Volume: theory against experiment

Na2MgB4N4H20 (I41/a): calculated: r²SCAN 8.7 Å³/atom | lab: 9.08 Å³/atom (298 K, diffraction); 9.09 Å³/atom (298 K, diffraction)
FeZrCl6 (P-31c): calculated: r2SCAN+rVV10 24.48 Å³/atom; r2SCAN+U 26.81 Å³/atom; r2SCAN+U+rVV10 25.02 Å³/atom; GGA-PBE 30 Å³/atom | lab: 25.20 Å³/atom (diffraction)
SrV6O11 (P63/mmc): calculated: r²SCAN 10.51 Å³/atom | lab: 10.70 Å³/atom (diffraction)
vaterite-type GdBO3 (C2/c): calculated: r²SCAN 11.32 Å³/atom; PBE+U 11.6 Å³/atom | lab: 11.34 Å³/atom (293 K, diffraction)
NaInSe2 (R-3m): calculated: MS2 23.82 Å³/atom; HSE 24.13 Å³/atom; GGA-PBE 24.92 Å³/atom; SCAN 23.84 Å³/atom; GGA-PBEsol 23.8 Å³/atom; HSEsol 23.43 Å³/atom; PBE0 24.08 Å³/atom; optB88-vdW 24.52 Å³/atom | lab: 23.79 Å³/atom (diffraction)
C8H2ClIN2S2Se2 (Pc): calculated: r2SCAN+rVV10 16.44 Å³/atom | lab: 17.50 Å³/atom (293 K, diffraction)
SbHSF10 (P21/c): calculated: r2SCAN+rVV10 12.83 Å³/atom | lab: 13.96 Å³/atom (130 K, diffraction)
rhombohedral FeF3: calculated: r²SCAN 12.82 Å³/atom; SevenNet-l3i5 (machine-learned potential) 13.97 Å³/atom; GGA-PBEsol 12.97 Å³/atom; DFT-LDA 11.33 Å³/atom; PBE+U 14.21 Å³/atom; MACE-MPA-0 (machine-learned potential) 14.68 Å³/atom; HSE 13.94 Å³/atom; GGA-PBE 14.27 Å³/atom | lab: 12.98 Å³/atom (diffraction)
half-Heusler MnPtSb: calculated: GGA-PBE 20.14 Å³/atom; CHGNet 0.3.0 (machine-learned potential) 20.43 Å³/atom; DFT-LDA 18.77 Å³/atom; GGA-PBEsol 19.3 Å³/atom; r²SCAN 19.98 Å³/atom; vdW-DF-cx 19.8 Å³/atom; SevenNet-0 (machine-learned potential) 20.19 Å³/atom; PET-OMat-S (machine-learned potential) 20.14 Å³/atom | lab: 19.96 Å³/atom (diffraction); 19.81 Å³/atom (diffraction)
C7H8ClNO3S (Cc): calculated: r2SCAN+rVV10 9.97 Å³/atom | lab: 10.41 Å³/atom (173 K, diffraction)
strontium bromapatite (Sr5(PO4)3Br): calculated: r²SCAN 14.83 Å³/atom | lab: 14.79 Å³/atom (293 K, diffraction)
C8H6Cl3NO (Pc): calculated: r2SCAN+rVV10 11.49 Å³/atom | lab: 12.33 Å³/atom (293 K, diffraction)